{"compound": "LaCu2Ge2", "space_group": "I4/mmm", "method": "r²SCAN", "formation enthalpy [eV atom⁻¹]": -0.61}
{"compound": "monoclinic Ca2FeSbO6", "space_group": "No. 11", "method": "r²SCAN", "net magnetic moment μ [μB per atom]": 0.00}
{"compound": "Zr6Sn2O", "space_group": "P4/mnc", "system": "wavelength: 555, thickness: 200", "method": "GGA-PBEsol", "colour coordinate b*": 2, "CIELAB chroma": 2, "integrated solar absorptance A_sol of an optically flat surface [%]": 42, "T_vis (daylight, 200 nm thick film) [%]": 0.00, "hyperbolic bandwidth [eV]": 0.00, "difference in %R between polarizations (λ = 555 nm) [points]": 3}
{"compound": "orthorhombic magnesium palladium telluride (Mg2Pd5Te)", "space_group": "No. 55", "method": "r²SCAN", "volume per atom [Å³ per atom]": 16.2}
{"compound": "orthorhombic holmium gallium sulfide (Ho3GaS6)", "space_group": "No. 36", "method": "r2SCAN+rVV10", "mass density [g/cm3]": 5.66, "energy above the lowest-energy combination of other phases [meV atom⁻¹]": -8}
{"compound": "trigonal Sc3IrZn2 intermetallic", "space_group": "No. 164", "method": "r²SCAN", "volume per atom [Å³ per atom]": 17.6}
{"compound": "orthorhombic ScAsO3", "space_group": "No. 62", "system": "temperature: 300", "method": "Boltzmann equation in the hybrid HSE06", "average lattice thermal conductivity at 300 K (HSE06) [W/(m·K)]": 6.25, "lattice thermal conductivity along the least conductive direction at 300 K (BTE, HSE06) [W/(m·K)]": 5.63, "ratio of largest to smallest principal lattice thermal conductivity at 300 K from the phonon Boltzmann equation at the HSE06 level": 1.26, "mean relative phonon linewidth at 300 K (BTE, HSE06) [%]": 2.27, "fractional contribution of the wave-like channel to κph at T = 300 K (BTE, HSE06 force constants) [%]": 9.15}
{"compound": "orthorhombic ZnSO4", "space_group": "No. 63", "method": "r2SCAN+U", "formation enthalpy [eV atom⁻¹]": -1.67, "observed": "ZnSO4 (Pnma): formation enthalpy -983 kJ/mol (powder, standard thermochemical table)"}